{"compound": "YGa₃", "space_group": "Pm-3m, no. 221", "system": "at a pressure of 10 GPa", "method": "PET-OMAD-S (machine-learned potential)", "remark": "without LO-TO splitting", "highest-frequency Γ mode without LO–TO splitting [cm-1]": 249}
{"compound": "InAlN2", "space_group": "P3m1", "system": "+3% uniaxial strain along [0001]", "method": "GGA-PBEsol", "lattice parameter a [Å]": 3.293, "c-axis lattice parameter [Å]": 16.74, "density ρ [g/cm3]": 5.381, "mean nearest-neighbor separation [Å]": 1.995, "shortest Al–neighbor distance in the first coordination shell [Å]": 1.893, "longest Al bond length in the first coordination shell [Å]": 1.991}
{"compound": "AgCu₅Sn₂", "space_group": "Pmm2, no. 25", "system": "+1.6% (001) biaxial strain", "method": "r2SCAN meta-GGA", "lattice parameter a [Å]": 4.399, "density ρ [g/cm3]": 9.099, "mean nearest-neighbor separation [Å]": 2.652, "strain along the (001) plane normal [%]": -1.752}
{"compound": "CuSiSb₂", "space_group": "P4/mmm, no. 123", "method": "GGA-PBE", "remark": "doubtful", "DOS within ~0.2 eV of EF [states/eV per atom]": 0.483, "mean magnitude of the group velocity on the Fermi surface [10⁵ m/s]": 10.03}
{"compound": "GaB₅N₄As₂", "space_group": "P3m1, no. 156", "method": "GFN1-xTB (tight binding)", "remark": "without LO-TO splitting", "highest-frequency Γ mode without LO–TO splitting [cm-1]": 1076}
{"compound": "monoclinic HfO₂", "system": "ε = -3% along [001], all other strain components zero", "method": "optB88-vdW", "calculated min. direct gap [eV]": 4.338, "expt.": "unstrained HfO2 (monoclinic, P21/c): smallest direct gap 5.61 eV (powder, 300 K, diffuse reflectance)"}
{"compound": "ZnHfO3", "space_group": "R3c", "system": "+3% shear strain between [11-20] and [0001]", "method": "PET-MAD-S 1.6 (machine-learned potential)", "energy relative to the unstrained structure [meV per atom]": 2.742, "shear component of the stress tensor [GPa]": 2.504}
{"compound": "Ni", "space_group": "Fm-3m", "system": "spins alternating (001) planes", "method": "GGA-PBE", "remark": "doubtful: it includes the strain energy of another functional's geometry", "total energy minus that of the run with ferromagnetic starting moments [meV per Ni atom]": 57.11}
{"compound": "Pt2Ge3", "space_group": "Pnma", "system": "+1.6% uniaxial strain along [001]", "method": "r2SCAN meta-GGA", "average volume per atom [Å³ per atom]": 17.7}
{"compound": "Ta₃VC₄", "space_group": "Pmmm, no. 47", "method": "r2SCAN meta-GGA", "average volume per atom [Å³ per atom]": 10.7}
{"compound": "BaSrTi₂O₆", "space_group": "Amm2, no. 38", "system": "shear strain of +3.6% between the [010] and [001] directions", "method": "MACE-MPA-0 (machine-learned potential)", "energy relative to the unstrained structure [meV per atom]": 1.142, "shear component of the stress tensor [GPa]": 0.796}
{"compound": "GeMoN2F4", "space_group": "Amm2", "method": "mBJ", "remark": "doubtful", "reciprocal of the direction-averaged inverse hole effective mass [m_0]": 5.091}
{"compound": "CdZnPbGeO₆", "space_group": "R3, no. 146", "method": "HSE06@PBE", "calculated min. direct gap [eV]": 2.154}
{"compound": "LaLuAl2O6", "space_group": "R32", "method": "HSE06@PBE", "calculated band-gap energy [eV]": 7.01}
{"compound": "LaPbAlNbO6", "space_group": "F-43m", "method": "MACE-MPA-0 (machine-learned potential)", "average volume per atom [Å³ per atom]": 12.4}
{"compound": "Nb₃Ir", "space_group": "Pm-3n, no. 223", "method": "GGA-PBEsol", "enthalpy of formation [eV per atom]": -0.44}
{"compound": "CuPt-ordered Ga₂PAs", "space_group": "R3m, no. 160", "method": "PET-OMat-S (machine-learned potential)", "average volume per atom [Å³ per atom]": 22.3}
{"compound": "HfZr₂TiO₈", "space_group": "Pm, no. 6", "system": "+2.4% (001) biaxial strain", "method": "r2SCAN meta-GGA", "calculated band-gap energy [eV]": 3.44}
{"compound": "InTeI", "system": "two-dimensional crystal, uniaxial Δa/a0 = +0.75%, with a the shortest lattice vector", "method": "GGA-PBE", "electron affinity χ [eV]": 4.24}
{"compound": "Si₃C", "space_group": "P-3m1, no. 164", "system": "with the lattice vectors of Ge₃C", "method": "DFT-LDA", "DOS within ~0.2 eV of EF [states/eV per atom]": 0.266}
{"compound": "Zr2Ge2PI", "space_group": "P4mm", "method": "r2SCAN meta-GGA", "remark": "doubtful", "DOS within ~0.2 eV of EF [states/eV per atom]": 0.186}
{"compound": "IrS₂", "space_group": "Pa-3, no. 205", "method": "r2SCAN meta-GGA", "DOS within ~0.4 eV of EF [states/eV per atom]": 0.649}
{"compound": "Al₂Ga₃As₅", "space_group": "R3m, no. 160", "method": "GGA-PBE", "density ρ [g/cm3]": 4.476, "mean nearest-neighbor separation [Å]": 2.485, "lattice parameter a [Å]": 4.061, "c-axis lattice parameter [Å]": 49.71, "mean Al-site bond distance (CN = 4) [Å]": 2.483}
{"compound": "FeCoPt₂", "space_group": "Fm-3m, no. 225", "method": "r2SCAN meta-GGA", "remark": "not the ground state", "net magnetization [μB/atom]": 1.51}
{"compound": "Cd4Mn2Se3Te3", "space_group": "Pm", "method": "RPBE", "remark": "doubtful: it includes the strain energy of another functional's geometry", "enthalpy of formation [eV per atom]": -0.47}
{"compound": "cubic perovskite KBiO3", "space_group": "Pm-3m", "system": "at 2 GPa", "method": "RPBE", "Fermi-level density of states [states/eV per atom]": 0.429}
{"compound": "MoAg", "space_group": "Cmmm, no. 65", "system": "+1% (100) biaxial strain", "method": "GGA-PBE", "remark": "without LO-TO splitting", "highest-frequency Γ mode without LO–TO splitting [cm-1]": 194}
{"compound": "rutile GeO₂", "space_group": "P4₂/mnm, no. 136", "system": "+0.5% (001) biaxial strain", "method": "GGA-PBE", "average volume per atom [Å³ per atom]": 9.8, "expt.": "unstrained GeO2 (P42/mnm): volume 9.23 Å³/atom (diffraction)"}
{"compound": "BiTiO₃", "space_group": "Pm-3m, no. 221", "method": "MACE-MPA-0 (machine-learned potential)", "lowest optical phonon frequency at Γ (imaginary shown as negative) [cm-1]": -188.7}
{"compound": "Cd₂SeTe", "space_group": "P3m1, no. 156", "system": "+1.6% (0001) biaxial strain, out-of-plane dimension fixed", "method": "HSE06 hybrid DFT", "calculated band-gap energy [eV]": 1.12}
{"compound": "InGa₄Al₃N₈", "space_group": "Cm, no. 8", "system": "ε = +3% along [001], all other strain components zero", "method": "GGA-PBE", "conduction-band effective mass [m_0]": 0.18}
{"compound": "Zr2Br5Cl3", "space_group": "P1", "system": "-1.2% biaxial strain in the (010) plane", "method": "GLLB-SC", "calculated min. direct gap [eV]": 4.712}